Simulation summary

compound & symmetry & system & experimental value & method & result \\
\hline
WMoS2Se2 & P-6m2 & -1% biaxial strain in the (0001) plane & - & PBE+D3(BJ) & energy relative to the unstrained cell 3.226 meV/atom; mean in-plane stress, positive in tension -2.704 GPa \\
3R-WS2 & R3m & -0.8% uniaxial strain along [11-20] & - & PBE+D3(BJ) & energy relative to the unstrained cell 0.890 meV/atom; uniaxial stress, positive in tension -1.974 GPa \\
cubic STO & - & - & electron mass = 1.5 mₑ (a cyclotron mass, at a low temperature, by quantum oscillations, on electron-doped single crystals) & rSCAN & mean electron effective mass 0.62 m_e \\
AlCu & #221 & - & AlCu (C2/m): volume = 14.03 Å³/atom (diffraction) & GGA-PBEsol & volume 13 Å³/atom \\
Ti$_3$TaSe$_8$ & #164 & - & - & PBE+D3(BJ) & formation energy -1.0 eV/atom \\
Ni$_4$PdCo$_5$ & #156 & -0.75% isotropic strain within the (0001) plane & - & SevenNet-0 (machine-learned potential) & volume 11 Å³/atom \\
Cs2PtI6 & Fm-3m & - & optical gap = 1.3 eV (powder, UV-vis-NIR with integrating sphere) & GGA-PBEsol & calculated band gap 0.4 eV \\
MoSSe & - & atomically thin sheet & - & HSE06@PBE & calculated band gap 2.0 eV \\
In2AsSb & P-4m2 & - & - & GGA-PBEsol & lowest optical phonon at the zone centre (negative if imaginary) 40.67 cm⁻¹ \\
Al$_3$NSb$_2$ & #156 & - & - & r²SCAN & density of states within about 0.2 eV of the Fermi level 0.164 states/eV per atom \\
Si$_4$CGe$_3$ & #38 & -3% [100] uniaxial strain & - & GFN1-xTB (tight binding) & density of states within about 0.2 eV of the Fermi level 0.160 states/eV per atom; energy relative to the unstrained cell 5.620 meV/atom; uniaxial stress, positive in tension -3.164 GPa \\
AuCuCd2Pb2 & F222 & - & - & PET-OMAD-S (machine-learned potential) & volume 22 Å³/atom \\